Simulation summary

DFT-HSE06 gives tetragonal NbZr2 in P4/nmm a calculated band gap of 0.00 eV.
DFT-HSE06 predicts that monoclinic Sr5N2Se2 in C2/m has a calculated band gap of 1.54 eV.
DFT (LDA) predicts that the orthorhombic CoMn(100) surface in Pmma (t_film = 11.6 Å) has a calculated band gap of 0.00 eV.
DFT-HSE06 predicts that AuCu3-type In3Tm has a calculated band gap of 0.00 eV. Measurements on In3Tm (Pm-3m) find a band gap of 0 eV (metallic, no gap).